Formula, Symmetry, System, observed, Method, Result
Sb2SeTe2, R3m, +1.6% biaxial strain in the (0001) plane, -, PBE+D3(BJ), lattice constant a 4.260 Å; lattice constant c 28.59 Å; density 6.405 g/cm³; mean distance to the nearest neighbour 2.969 Å; shortest distance from Te to its first shell of neighbours 2.998 Å; longest distance from Te to its first shell of neighbours 3.187 Å
Tm₂Pt₆Ni₂P, Amm2, -, -, GGA-PBE, lattice constant a 4.251 Å; lattice constant b 15.97 Å; lattice constant c 5.422 Å
Zn₂STe, R3m, -, -, GGA-PBEsol, lattice constant a 4.046 Å; lattice constant c 19.86 Å; density 5.137 g/cm³; mean distance to the nearest neighbour 2.400 Å
MnVAsP, P3m1, -, -, GGA-PBEsol, lattice constant a 3.202 Å; lattice constant c 6.094 Å; density 6.498 g/cm³; mean distance to the nearest neighbour 2.350 Å; shortest distance from V to its first shell of neighbours 2.390 Å; longest distance from V to its first shell of neighbours 2.484 Å
Sr₂InVS₆, Pmm2, at 8 gigapascals, -, GGA-PBEsol, lattice constant a 4.368 Å; lattice constant b 7.790 Å; lattice constant c 6.137 Å; density 4.241 g/cm³; mean distance to the nearest neighbour 2.392 Å; shortest distance from V to its first shell of neighbours 2.111 Å
Ge2BiSbTe5, R3m, at 6 GPa, -, rev-vdW-DF2, lattice constant a 4.086 Å; lattice constant c 51.38 Å; density 7.469 g/cm³; mean distance to the nearest neighbour 2.909 Å; shortest distance from Ge to its first shell of neighbours 2.773 Å; longest distance from Ge to its first shell of neighbours 2.782 Å
Ag₅CuGaSn, Pmm2, at 2.5 gigapascals, -, GGA-PBE, lattice constant a 4.642 Å; lattice constant b 5.895 Å; lattice constant c 5.040 Å; density 9.526 g/cm³; mean distance to the nearest neighbour 2.818 Å; shortest distance from Ag to its first shell of neighbours 2.785 Å
Ge₂Bi₂Te₅, Cm, "ε_[100] = +0.75%, uniaxial", "unstrained Ge2Bi2Te5 (trigonal, P-3m1): density 7.244 g/cm³ (calculated from lattice parameters)", r²SCAN, lattice constant a 13.88 Å; lattice constant b 6.172 Å; lattice constant c 9.755 Å; density 6.601 g/cm³; mean distance to the nearest neighbour 2.849 Å; shortest distance from Bi to its first shell of neighbours 2.931 Å
Ga₄Te₂SeS, -, "ultrathin sheet, uniaxial strain ε_xx = +1%, x ∥ shortest lattice vector", -, GGA-PBEsol, lattice constant a 3.902 Å; lattice constant b 6.625 Å; mean distance to the nearest neighbour 2.459 Å; height between the outermost atoms 5.156 Å; shortest distance from Te to its first shell of neighbours 2.631 Å; longest distance from Te to its first shell of neighbours 2.664 Å
Ga₅PAs₄, R3m, biaxially strained by +1% in the (0001) plane, -, GGA-PBE, lattice constant a 4.070 Å; lattice constant c 49.15 Å; density 4.799 g/cm³; mean distance to the nearest neighbour 2.466 Å; shortest distance from P to its first shell of neighbours 2.390 Å; longest distance from P to its first shell of neighbours 2.461 Å
CaCuCrF₆, P3̄1c, -, -, PBE+U, lattice constant a 5.453 Å; lattice constant c 9.700 Å
TlReS₄, I4₁/amd, at 3 gigapascals, -, GGA-PBE, lattice constant a 6.395 Å; lattice constant c 16.07 Å; density 5.243 g/cm³; mean distance to the nearest neighbour 2.309 Å; shortest distance from S to its first shell of neighbours 2.143 Å; longest distance from S to its first shell of neighbours 2.143 Å
Pb₄SnSe₄Te, R3m, -, -, rev-vdW-DF2, lattice constant a 4.391 Å; lattice constant c 53.76 Å; density 7.720 g/cm³; mean distance to the nearest neighbour 3.081 Å; shortest distance from Pb to its first shell of neighbours 3.082 Å; longest distance from Pb to its first shell of neighbours 3.230 Å
Sr2CrReO6, Fm-3m, -, "a = 7.815 Å (powder, X-ray diffraction)", PBE+U, lattice constant a 7.925 Å
CsNiZn₃F₉, P6̄c2, -, -, PBE+U, lattice constant a 7.467 Å; lattice constant c 11.08 Å
ZrSi₃O₈, Fmm2, -, -, GGA-PBE, lattice constant a 5.487 Å; lattice constant b 13.02 Å; lattice constant c 14.03 Å; density 2.010 g/cm³; mean distance to the nearest neighbour 1.651 Å; shortest distance from O to its first shell of neighbours 1.620 Å